[M05] quartz-type germanium dioxide, under +6.75% shear between [1-100] and [11-20]: calculated E_g = 6.5 eV; vs experimental value: unstrained GeO2 (hexagonal, quartz type, P3121): band gap = 6.6 eV
[DD-PBE0] RbCsY2Se4 (P-6m2): calculated E_g = 3.2 eV
[PBEsol] Cu2Al7 (P-31m): calculated E_g = 0.0 eV
[MS-B86bl] Rh2NiGe (P4/mmm): calculated E_g = 0.0 eV
[LDA] Ca2Mg3Al (R-3m): calculated E_g = 0.0 eV
[N12] AgAu (Pmma): calculated E_g = 0.0 eV
[HSE06] TaWMo2N4 (Pmm2): calculated E_g = 0.0 eV
[HSE12s] tetragonal Heusler FeRh2Sb: calculated E_g = 0.0 eV
[PBEsol] ScAgSiSn (Pmmm): calculated E_g = 0.0 eV
[HSE12] SrS2 (I4/mcm), at 1.5 GPa: calculated E_g = 2.7 eV; vs experimental value: SrS2 (C2/c): band gap = 2.47 eV (nanostructure, diffuse reflectance)
[HSE06] Cu2SnTe3 (Imm2), +3% biaxial strain in the (010) plane, other dimensions held (remark: doubtful): calculated E_g = 0.2 eV
[WC] Ta2NbRu6Pt3 (C2/m), 2 GPa: calculated E_g = 0.0 eV